Simulation summary

DFT-HSE06 gives Hg substituting for Zn in ZnBF5 (C2/c) (1 in 4) a mean distance from the doped site to its 2 nearest neighbours of 2.029 Å and a change in volume per atom of 6.056 %. optB86b-vdW gives HfPt2S3Se3 (Cm, No. 8) a hole mass (harmonic mean over directions) of 0.300 m_e. DFT-PBEsol predicts that a slab cut parallel to the (110) plane of Fe4Ir (t_film ≈ 9 Å, surface ∥ parent {310}_cubic, outermost Fe → Mo) has a density of states within about 0.2 eV of the Fermi level of 1.178 states/eV per atom, a spin polarisation near the Fermi level of -12.77 % and a largest spin moment on one atom of 2.561 μB. BEEF-vdW gives sillimanite (Al2SiO5) (Pnma, No. 62) a calculated widest gap near the Fermi level of 5.192 eV and a calculated gap between filled and empty levels of 5.192 eV. Measurements on it find a band gap of 9.1 eV (single crystal, XPS valence edge plus core-level electron energy loss onset). r2SCAN+D3(BJ) predicts that the (010) surface of CaYIr2Ga (Imm2, No. 44) (8.6 Å thin film) has a surface energy of 1.76 J/m2. DFT-PBEsol gives Ba2Mg6Si3 (P-62m) a density of states within about 0.4 eV of the Fermi level of 0.400 states/eV per atom. DFT-r2SCAN gives neutral antisite Au on the Pd sublattice (AuPd) in ZrRhPdAu (Pmmm, No. 47) (supercell size: 32 atoms, reference: pure elements) a formation energy of 1.21 eV. SevenNet-l3i5 (machine-learned potential) gives K2TaNbO6 (Fm-3m) a formation energy of -2.55 eV/atom. DFT-PBEsol gives a substitutional Li impurity at the Ag site (LiAg) in LaYAgZn (F-43m, No. 216) (1 out of 8) a density of states within about 0.4 eV of the Fermi level of 1.018 states/eV per atom. PBEsol+DMFT predicts that a substitutional Sb impurity at the Mo site (SbMo) in WC-type molybdenum mononitride (P-6m2, No. 187) (with 25% antimony) has a largest lasting moment of a d shell in the paramagnet of 0.105 μB and a largest instantaneous moment of a d shell of 1.691 μB. DFT-r2SCAN predicts that the (110) surface of Zr2Pt2AlBi (I-42d, No. 122) (11.2 Å thin film) has a surface energy of 1.73 J/m2. mBEEF gives ordered Mo0.5W0.5Pd2 (Pmmn, No. 59) a density of states within about 0.4 eV of the Fermi level of 0.586 states/eV per atom.